Calculated properties

FrAsH (C2/m) by GGA-PBEsol → shear modulus (VRH average) 6.13 GPa, Hill-averaged Young's modulus 15.54 GPa, Poisson's ratio (Voigt–Reuss–Hill average) 0.269, polycrystalline longitudinal sound velocity 1.831 km/s, polycrystalline shear wave velocity 1.030 km/s
Sn2Ba2S3O3 (Fmmm, orthorhombic) by SevenNet-l3i5 (machine-learned potential) → shear modulus (VRH average) 42.88 GPa, Hill-averaged Young's modulus 108.5 GPa, highest Gamma-point phonon wavenumber of the calculated cell 488.1 1/cm, Poisson's ratio (Voigt–Reuss–Hill average) 0.265, polycrystalline longitudinal sound velocity 4.996 km/s, polycrystalline shear wave velocity 2.825 km/s
Y4Ge2N (I4/mmm, tetragonal) by SevenNet-0 (machine-learned potential) → shear modulus (VRH average) 32.43 GPa, Hill-averaged Young's modulus 86.60 GPa, single-crystal elastic constant C11 164.0 GPa, single-crystal elastic constant C12 54.26 GPa, single-crystal elastic constant C13 49.93 GPa, single-crystal elastic constant C33 153.4 GPa
Ni5Pt6Co (Cmmm, orthorhombic) by EAM (force field) → shear modulus (VRH average) 58.04 GPa, Hill-averaged Young's modulus 159.9 GPa, Poisson's ratio (Voigt–Reuss–Hill average) 0.377, polycrystalline longitudinal sound velocity 4.205 km/s, polycrystalline shear wave velocity 1.867 km/s, Debye temperature Θ_D from the average sound velocity 269.2 K
Ca4PdN2 (Cmcm) by PET-OMAD-S (machine-learned potential) → shear modulus (VRH average) 32.39 GPa, Hill-averaged Young's modulus 83.20 GPa, Poisson's ratio (Voigt–Reuss–Hill average) 0.284
Ca2CdAsBi (Cmc21, orthorhombic) by MACE-MPA-0 (machine-learned potential) → shear modulus (VRH average) 19.92 GPa, Hill-averaged Young's modulus 50.67 GPa, Poisson's ratio (Voigt–Reuss–Hill average) 0.272, polycrystalline longitudinal sound velocity 3.390 km/s, polycrystalline shear wave velocity 1.898 km/s, Debye temperature Θ_D from the average sound velocity 205.6 K
Ga3AlHg4Co4Rh4 (P-43m, cubic) by MACE-MPA-0 (machine-learned potential) → shear modulus (VRH average) 28.64 GPa, Hill-averaged Young's modulus 81.18 GPa, highest Gamma-point phonon wavenumber of the calculated cell 232.2 1/cm, ΔE_mix vs. F-43m RhCoHgAl and F-43m RhCoHgGa 0.701 meV per atom, Poisson's ratio (Voigt–Reuss–Hill average) 0.417, polycrystalline longitudinal sound velocity 4.171 km/s
NaK2Cs3P3H3 (R3, rhombohedral) by GGA-PBEsol → shear modulus (VRH average) 5.19 GPa, Hill-averaged Young's modulus 13.63 GPa, highest Gamma-point phonon wavenumber of the calculated cell 2134 1/cm, ΔE_mix vs. P3m1 CsNaPH and P3m1 CsKPH 0.257 meV per atom, Poisson's ratio (Voigt–Reuss–Hill average) 0.312, polycrystalline longitudinal sound velocity 2.578 km/s
CdNa2Br3Cl (Amm2, orthorhombic) by GGA-PBEsol → shear modulus (VRH average) 9.38 GPa, Hill-averaged Young's modulus 23.57 GPa, highest Gamma-point phonon wavenumber of the calculated cell 192.9 1/cm, ΔE_mix vs. Cmmm Na2CdBr4 and Cmmm Na2CdCl4 5.340 meV per atom, Poisson's ratio (Voigt–Reuss–Hill average) 0.256, polycrystalline longitudinal sound velocity 2.793 km/s
WZn2MgN4 (I-42m, tetragonal) by PET-OMat-S (machine-learned potential) → shear modulus (VRH average) 59.92 GPa, Hill-averaged Young's modulus 156.1 GPa, single-crystal elastic constant C11 191.6 GPa, single-crystal elastic constant C12 102.7 GPa, single-crystal elastic constant C13 106.0 GPa, single-crystal elastic constant C33 172.9 GPa
Sc6O4N (C2, monoclinic) by SevenNet-l3i5 (machine-learned potential) → shear modulus (VRH average) 72.68 GPa, Hill-averaged Young's modulus 188.8 GPa, highest Gamma-point phonon wavenumber of the calculated cell 522.9 1/cm, ΔE_mix vs. C2/m Sc6N5 and C2/m Sc6O5 -31.94 meV per atom, Poisson's ratio (Voigt–Reuss–Hill average) 0.299, polycrystalline longitudinal sound velocity 7.756 km/s
Sn2ZnO3 (Pmn21) by MACE-MPA-0+D3(BJ) (machine-learned potential) → shear modulus (VRH average) 10.90 GPa, Hill-averaged Young's modulus 28.20 GPa, Poisson's ratio (Voigt–Reuss–Hill average) 0.293
GaZn2Y3 (P4/mmm, tetragonal) by PET-OMAD-S (machine-learned potential) → shear modulus (VRH average) 32.45 GPa, Hill-averaged Young's modulus 82.83 GPa, single-crystal elastic constant C11 86.68 GPa, single-crystal elastic constant C12 47.60 GPa, single-crystal elastic constant C13 50.39 GPa, single-crystal elastic constant C33 85.47 GPa
Sc2C3N6 (C2/m, monoclinic) by MACE-MPA-0 (machine-learned potential) → shear modulus (VRH average) 51.67 GPa, Hill-averaged Young's modulus 138.2 GPa, highest Gamma-point phonon wavenumber of the calculated cell 2076 1/cm, Poisson's ratio (Voigt–Reuss–Hill average) 0.338, polycrystalline longitudinal sound velocity 8.739 km/s, polycrystalline shear wave velocity 4.328 km/s
Ru8Si3Ge9 (P1, triclinic) by PET-MAD-S 1.6 (machine-learned potential) → shear modulus (VRH average) 85.44 GPa, Hill-averaged Young's modulus 218.0 GPa, highest Gamma-point phonon wavenumber of the calculated cell 404.5 1/cm, Poisson's ratio (Voigt–Reuss–Hill average) 0.276, polycrystalline longitudinal sound velocity 5.667 km/s, polycrystalline shear wave velocity 3.152 km/s
Bi2Ag2RbCs3 (Pm, monoclinic) by GGA-PBEsol → shear modulus (VRH average) 5.54 GPa, Hill-averaged Young's modulus 14.71 GPa, Poisson's ratio (Voigt–Reuss–Hill average) 0.327
Sb2Te5 (C2/m) by rev-vdW-DF2 → shear modulus (VRH average) 9.07 GPa, Hill-averaged Young's modulus 22.77 GPa, Poisson's ratio (Voigt–Reuss–Hill average) 0.255
Al4Ga4Fe4Sc (I4/mmm, tetragonal) by PET-OMat-S (machine-learned potential) → shear modulus (VRH average) 72.22 GPa, Hill-averaged Young's modulus 180.5 GPa, single-crystal elastic constant C11 227.7 GPa, single-crystal elastic constant C12 72.66 GPa, single-crystal elastic constant C13 57.91 GPa, single-crystal elastic constant C33 251.1 GPa
OsCs2O2F4 (C2/m, monoclinic) by SevenNet-0 (machine-learned potential) → shear modulus (VRH average) 6.23 GPa, Hill-averaged Young's modulus 16.72 GPa, Poisson's ratio (Voigt–Reuss–Hill average) 0.341, polycrystalline longitudinal sound velocity 2.221 km/s, polycrystalline shear wave velocity 1.090 km/s, Debye temperature Θ_D from the average sound velocity 134.6 K
GaPd2Sc (P63/mmc, hexagonal) by PET-OMat-S (machine-learned potential) → shear modulus (VRH average) 34.66 GPa, Hill-averaged Young's modulus 94.52 GPa, single-crystal elastic constant C11 176.2 GPa, single-crystal elastic constant C12 91.33 GPa, single-crystal elastic constant C13 84.56 GPa, single-crystal elastic constant C33 166.9 GPa
Al2Ga3PAs4 (Cm, monoclinic) by PET-MAD-S 1.6 (machine-learned potential) → shear modulus (VRH average) 41.70 GPa, Hill-averaged Young's modulus 103.8 GPa, Poisson's ratio (Voigt–Reuss–Hill average) 0.245, Vickers hardness predicted by an empirical model 6.297 GPa, polycrystalline longitudinal sound velocity 5.288 km/s, polycrystalline shear wave velocity 3.073 km/s
Sn7Si5 (Cm) by GGA-PBEsol → shear modulus (VRH average) 24.77 GPa, Hill-averaged Young's modulus 63.48 GPa, highest Gamma-point phonon wavenumber of the calculated cell 410.4 1/cm, ΔH_mix from the Cmcm end members Si and Sn 119.3 meV per atom, Poisson's ratio (Voigt–Reuss–Hill average) 0.282, Vickers hardness predicted by an empirical model 3.740 GPa
CrSi2 (Fddd, orthorhombic) by PET-OMat-S (machine-learned potential) → shear modulus (VRH average) 119.5 GPa, Hill-averaged Young's modulus 297.9 GPa, Poisson's ratio (Voigt–Reuss–Hill average) 0.246, polycrystalline longitudinal sound velocity 8.392 km/s, polycrystalline shear wave velocity 4.872 km/s, Debye temperature Θ_D from the average sound velocity 705.2 K [experiment: CrSi2 (P6222): shear modulus 153.3 GPa (single crystal), Young's modulus 354.6 GPa, Poisson's ratio 0.16 (single crystal), Debye temperature 793 K (single crystal, from elastic constants, from the single-crystal elastic constants of Nakamura)]
Zn9Hf2Sc (C2/m, monoclinic) by SevenNet-0 (machine-learned potential) → shear modulus (VRH average) 23.92 GPa, Hill-averaged Young's modulus 66.26 GPa, Poisson's ratio (Voigt–Reuss–Hill average) 0.385, polycrystalline longitudinal sound velocity 3.924 km/s, polycrystalline shear wave velocity 1.696 km/s, Debye temperature Θ_D from the average sound velocity 224.1 K